[BLYP] PbCdS2 [No. 123], pressure: 1.5 GPa: atomic volume = 25.1 Å3/atom
[revPBE] Ca2RuNbO6 [No. 87]: electronic DOS in a window of about ±0.2 eV centered on the Fermi energy = 0.371 states/eV per atom, electron spin polarization in an energy window around E_F = -93.98 %, maximum local spin moment = 0.748 μB
[rSCAN] Ge2S3Se, two-dimensional (2D) nanosheet, in the Sn2S3Se lattice (remark: doubtful): E_vac − E_VBM = 6.78 eV
[revPBE] YCu4In [No. 216]: computed bandgap = 0.00 eV
[LDA] In4Se3S [No. 156]: heat of formation = -0.52 eV atom⁻¹
[LDA] CuBiNF [R3m] (remark: doubtful; without LO-TO splitting): highest-frequency Γ mode without LO–TO splitting = 327 cm⁻¹
[PW91] Ta3W2C5 [Immm]: electronic DOS in a window of about ±0.2 eV centered on the Fermi energy = 0.395 states/eV per atom
[PET-MAD-S 1.6 (machine-learned potential)] ZnSiN2 [P21/c]: softest optical mode frequency at q = 0 (negative if unstable) = 116.9 cm⁻¹
[MACE-MPA-0+D3(BJ) (machine-learned potential)] Cd2HgZn3S6 [No. 156]: atomic volume = 22.4 Å3/atom
[PET-OMAD-S (machine-learned potential)] SnGeO4 [Pmn21], +1.12% shear strain between [001] and [100]: E_strain = 0.413 meV per atom, shearing stress = 1.091 GPa
[PET-OMat-S (machine-learned potential)] NbTiSi4 [No. 38] (remark: without LO-TO splitting): highest-frequency Γ mode without LO–TO splitting = 437 cm⁻¹
[GGA-PBEsol] rock-salt indium nitride [No. 225]: atomic volume = 12.5 Å3/atom [expt.: InN (P63mc): volume 15.39 Å³/atom (diffraction)]
[GGA-PBE] CaZrC4 [No. 2]: atomic volume = 13.3 Å3/atom
[PBE+D3(BJ)] CuPt-ordered GaAlAs2: computed lowest direct bandgap = 0.834 eV
[GGA-PBEsol] NaCuTe [No. 129]: computed bandgap = 0.65 eV
[GGA-PBEsol] double perovskite barium magnesium tungstate [No. 225]: atomic volume = 13.1 Å3/atom [expt.: volume 13.32 Å³/atom (diffraction)]
[HSE06@PBE] gallium selenide (GaSe), two-dimensional (2D) nanosheet: E_vac − E_VBM = 6.28 eV
[GGA-PBE] Fe3Pt3PdNi5 [No. 6]: electronic DOS in a window of about ±0.4 eV centered on the Fermi energy = 0.938 states/eV per atom, electron spin polarization in an energy window around E_F = -54.07 %, maximum local spin moment = 3.082 μB
[GGA-PBEsol] Fe2PtNi [No. 47], +4.5% (010) biaxial strain: distance from Pt to its farthest first-shell neighbor = 2.727 Å, out-of-plane strain ε_⊥ for the (010) orientation = -5.213 %
[r²SCAN] Nb2WMo2 [No. 166], (0001) in-plane biaxial strain of -3%, no out-of-plane cell relaxation (remark: doubtful): E_strain = 54.91 meV per atom
[EAM (force field)] Pt3NiAl4 [No. 146], +1% (0001) biaxial strain (remark: without LO-TO splitting): highest-frequency Γ mode without LO–TO splitting = 316 cm⁻¹
[GGA-PBE] LaCrO2S [P4/mmm], on the lattice of LaTiO2S: mean nearest-neighbor separation = 2.246 Å, avg. NN distance at the Cr site (4 neighbors) = 2.000 Å
[LDA] palladium (Pd): atomic volume = 14.2 Å3/atom [expt.: volume 14.75 Å³/atom (diffraction)]
[PBE+D3(BJ)] AlGa3B4N4P4 [No. 187], +1% (0001) biaxial strain: out-of-plane strain ε_⊥ for the (0001) orientation = -0.026 %